Calculated properties

At the r²SCAN+SOC level, HgIn (#166) (-2.4% biaxial strain in the (0001) plane) shows a density of states within about 0.2 eV of the Fermi level of 0.386 states/eV per atom, a mean Fermi velocity of 13.08 10⁵ m/s, an energy relative to the unstrained cell of 4.217 meV/atom and a mean in-plane stress, positive in tension of -1.286 GPa.
At the PBE+U level, V2Al4O9 (#55) shows a volume of 11.7 Å³ per atom.
At the PBE0@PBE level, 4H-SiC (#186) shows a calculated smallest direct gap of 5.068 eV. In the lab, SiC (3C, F-43m) shows a smallest direct gap of 5.8 eV (X5v-X1c critical point transition, assigned with band calculation, reflectivity).
At the GGA-PBE level, TiBi2S6 (#43) shows a hole mass (harmonic mean over directions) of 0.725 m_e.
At the GGA-PBE level, PbSi4C5 (#82) shows a formation energy of 0.17 eV per atom.
According to PBE+D3(BJ), VSnSe4 (#164) (-3.6% biaxial strain in the (0001) plane) has a volume of 21.6 Å³ per atom.
At the HSE06@PBE level, rock-salt RbH (#225) (+1.5% biaxial strain in the (001) plane, other dimensions held) shows a calculated band gap of 3.83 eV. As measured, unstrained RbH (Fm-3m) has a band gap of 4.91 eV (powder, optical transmission).
At the MACE-MPA-0 (machine-learned potential) level, InScAs4N6 (P3m1) (remark: without LO-TO splitting) shows a highest zone-center phonon of 480 cm⁻¹.
At the GGA-PBEsol level, hexagonal close-packed Zn (+2.25% biaxial strain in the (11-20) plane) shows a lattice constant a of 2.648 Å, a lattice constant c of 4.879 Å, a density of 7.446 g/cm³, a mean distance to the nearest neighbour of 2.587 Å, a shortest distance from Zn to its first shell of neighbours of 2.587 Å and a longest distance from Zn to its first shell of neighbours of 2.894 Å. When unstrained Zn (hcp, P63/mmc) is measured, a = 2.665, c = 4.947 Å (298 K) and the density is 7134 kg/m³ (298 K).
At the MACE-MPA-0 (machine-learned potential) level, TaNb2VO10 (#81) (-2.4% biaxial strain in the (001) plane) (remark: doubtful) shows an energy relative to the unstrained cell of 6.071 meV/atom and a mean in-plane stress, positive in tension of -2.346 GPa.
According to GGA-PBEsol, Zn2Al2O5 (#194) (-2% biaxial strain in the (10-10) plane) has an electron effective mass of 0.30 electron masses.
According to r²SCAN, LaB6 (#221) has a density of states within about 0.2 eV of the Fermi level of 0.124 states/eV per atom.
At the SevenNet-l3i5 (machine-learned potential) level, half-Heusler TaFeSb (#216) shows a shear modulus (Hill average) of 58.79 GPa, a Young's modulus (Hill average) of 158.9 GPa, an elastic constant C11 of 276.1 GPa, an elastic constant C12 of 129.8 GPa, an elastic constant C44 of 50.79 GPa and a Poisson's ratio (Hill average) of 0.352.
At the SevenNet-l3i5 (machine-learned potential) level, AgCoAl (#160) shows a volume of 14.9 Å³ per atom.
At the GGA-PBE level, ordered Hf0.25Zr0.75S2 (#1) shows a longest distance from Zr to its first shell of neighbours of 2.728 Å.
At the LDA level, BiSbSTe2 (#160) (-2.4% biaxial strain in the (0001) plane) shows a hole mass (harmonic mean over directions) of 0.224 m_e.
At the GGA-PBEsol level, a two-dimensional crystal of CdGeBr6 shows an electron affinity of 5.36 eV.
At the GGA-PBE level, LiCuMn2O4 (P-1) (-2.4% biaxial strain in the (001) plane) shows a volume of 11.5 Å³ per atom.
At the SevenNet-l3i5 (machine-learned potential) level, PbZrO3 (#99) shows a formation energy of -2.42 eV per atom.
According to PET-OMat-S (machine-learned potential), CdCu3O4 (P3m1) (remark: without LO-TO splitting) has a highest zone-center phonon of 484 cm⁻¹.
According to rev-vdW-DF2, ordered Sn0.5Ge0.5Se (#160) (remark: without LO-TO splitting) has a highest zone-center phonon of 170 cm⁻¹.
According to GGA-PBEsol, KSrCO3F (#187) (+1.5% uniaxial strain along [0001], other dimensions held) has a static dielectric constant of 12.2.
At the GGA-PBEsol level, PbBi (#123) (-2% biaxial strain in the (110) plane) shows a calculated band gap of 0.00 eV.
According to PET-MAD-S 1.6 (machine-learned potential), MgZnO2 (Pmc21) (-0.8% uniaxial strain along [100]) has a lowest optical phonon at the zone centre (negative if imaginary) of 97.45 cm⁻¹.